## Hf3As [C2/c]
r2SCAN results
volume: 19.9 Å³ per atom
measured: volume 19.83 Å³/atom (diffraction)

## LiYGe [P-62m]
PBEsol results
net magnetic moment: 0.00 μB per atom

## BaSn2Cl6 [P2_1/c]
HSE06+D3 results
volume: 27.2 Å³ per atom

## ScRh3B [Pm-3m]
r2SCAN results
formation energy: -0.80 eV per atom

## Ni5SiP [P4/mmm]
r2SCAN results
formation energy: -0.50 eV per atom

## MgVSi2O6 [C2/c]
r2SCAN results
largest atomic moment: 2.18 μB
magnetisation: 0.00 T
lead of parallel spins over the best other order: -95 meV per magnetic atom

## anorpiment (As2S3) [P-1], Hg on As's site
r2SCAN+rVV10, against HSE06's band edges results
defect's donor level, below the conduction-band bottom: 1.65 eV
defect's acceptor level, above the valence-band top: 0.98 eV
defect's deepest level, from the nearer band edge: 0.98 eV
peak of the defect's emission: 1.62 eV
defect's classical barrier to capture: 1.23 eV

## Sr2ZnSi [Amm2]
r2SCAN results
bulk modulus: 35 GPa

## Zr2PSe2 [R-3m]
vdW-DF-cx results
barrier to sliding: 3.65 meV/Å²
barrier to sliding, at the harder gap if there are two: 3.65 meV/Å²

## PSe [Pbcn]
r2SCAN+D4 results
shear modulus: 10 GPa
Young's modulus: 25 GPa

## NbB [Fm-3m]
r2SCAN results
net magnetic moment: 0.00 μB per atom

## Y15NiGe16O56 [Cm]
r2SCAN results
volume: 11.0 Å³ per atom